First-principles data

At the MGGAC level, Al6 Ga2 Ir1 (P-62m) shows an average DOS within approximately ±0.2 eV of the Fermi level of 0.263 states/eV per atom.

At the PBEsol level, CsMg3CdP3 (Pmm2) (on the lattice of CsMg3CdAs3) (remark: doubtful) shows a me* of 0.23 mₑ.

According to MACE-MPA-0 (machine-learned potential), C1 Ge1 Sn6 (R3m) has a heat of formation of 0.51 eV/atom.

According to r2SCAN, Al3 Ni1 Ru2 (P4/mmm) (on the lattice of Fe2NiAl3) has an average DOS within approximately ±0.2 eV of the Fermi level of 0.462 states/eV per atom.

According to GLLB-SC, SiO2 (silica) (P1) (+2% uniaxial strain along [100]) has a me* of 0.64 mₑ. Experiment gives SiO2 (amorphous) an electron mass of 0.5 m_e (film, tunnelling effective mass, thermally grown thin oxide, Fowler-Nordheim tunnelling).

According to MACE-MPA-0 (machine-learned potential), Ge3 Hf1 La2 Rh4 (P-4m2) (-2% biaxial strain in the (100) plane) has a V/N of 19.2 Å^3/atom.

According to HSE06, Fe1 Re3 (P63/mmc) (on the lattice of Mn3Fe) has a computed band gap Eg of 0.00 eV.

According to SevenNet-l3i5 (machine-learned potential), Mn1 Rh5 (P-3m1) has a heat of formation of -0.04 eV/atom.

At the r2SCAN level, Co1 Mn1 Ni3 Pt4 (Imm2) (+1% biaxial strain in the (001) plane) shows a net magnetic moment μ of 1.01 Bohr magnetons per atom.

At the PBEsol level, FeSO4 (ferrous sulfate) (C2/c) (on the lattice of CuSO4) shows a mean nearest-neighbour distance of 1.575 angstrom and a mean bond length between the Fe site and its 4 nearest neighbours of 2.016 angstrom.

At the MVS level, pyrochlore Lu2Ru2O7 shows an average DOS within approximately ±0.4 eV of the Fermi level of 0.379 states/eV per atom, a spin polarization near the Fermi level of -99.35 % and a largest on-site spin moment of 1.614 μB.

According to HSE06, Hf3B2N (P-3m1) (-2.4% uniaxial strain along [0001]) has a V/N of 13.0 Å^3/atom.

At the PBEsol level, Ag1 Au3 In3 Pd2 (P-62m) shows a V/N of 17.7 Å^3/atom.

At the r2SCAN level, Fe2 O6 Pb1 Zr1 (R32) shows a largest on-site spin moment of 3.878 μB.

According to HSE06+BSE, NaTaF6 (Fm-3m) has a lowest direct exciton binding energy of 4.619 eV, an excitation energy of the lowest-lying bright excitonic state of 4.788 eV and a refractive index at λ = 589 nm from the Bethe–Salpeter equation of 1.446.

According to HSE06, C3H6CrN2O6 (P21/m) has a computed direct gap Eg,dir of 2.876 eV.

According to r2SCAN, Al2 In3 P3 Sb2 (Imm2) (+0.5% uniaxial strain along [100]) has a maximum distance from Al to its first-shell neighbors of 2.642 angstrom and a mean transverse strain ε_trans of -0.136 %.

At the r2SCAN level, SbGaSe2Te (Cm) shows a computed direct gap Eg,dir of 0.477 eV.

At the PBEsol level, Ba3SrGe2O6 (P-3m1) (on the lattice of Ba3SrSn2O6) shows a computed direct gap Eg,dir of 2.426 eV.

According to HSE06+D3(BJ), S6 Sn2 Ta1 (C2/m) has a heat of formation of -0.77 eV/atom.

According to PET-OMat-S (machine-learned potential), Nb1 O6 Pb2 Y1 (C2/m) (+1.6% biaxial strain in the (001) plane) has a V/N of 15.0 Å^3/atom.

According to SG4, Al2 As3 Bi3 Ga4 (P3m1) has an incompressibility of 53 GPa.

At the HSE06 level, Ga5 La1 Sc4 (P4/mmm) shows an average DOS within approximately ±0.2 eV of the Fermi level of 0.310 states/eV per atom.

At the r2SCAN level, Ag1 Cr1 I6 Rb2 (P-3m1) shows a net magnetic moment μ of 0.30 Bohr magnetons per atom.

At the r2SCAN level, RbIBr2 (rubidium dibromoiodide) (R-3m) shows a computed band gap Eg of 2.24 eV.

According to PBEsol, zinc-blende boron nitride (+1% biaxial strain in the (111) plane) (remark: without LO-TO splitting) has a maximum zone-center phonon frequency (no LO-TO splitting) of 1046 1/cm. As measured, unstrained BN (zinc blende (cubic), F-43m) has a highest zone-centre phonon of 1056 cm⁻¹ (Raman scattering).

According to PBEsol, B2 Ca1 Ge1 O6 (R-3) has a static dielectric constant κ of 9.3.

At the r2SCAN level, Np1 Pt1 (Cmcm) (+2% biaxial strain in the (001) plane) shows a net magnetic moment μ of 2.07 Bohr magnetons per atom.

According to r2SCAN, MnCo3 (P-6m2) (remark: doubtful) has a V/N of 11.5 Å^3/atom.

At the GLLB-SC level, O6 Sn1 Y2 Zn1 (C2/m) shows a computed band gap Eg of 4.71 eV.

According to PBEsol, Ge1 Si5 (R32) (remark: doubtful: the gap is so narrow that the bands may be inverted) has a mh* (harmonic average over directions) of 0.235 mₑ.

According to r2SCAN, Mg2 Mn4 S1 Se4 Te1 (Cm) has a net magnetic moment μ of 1.67 Bohr magnetons per atom.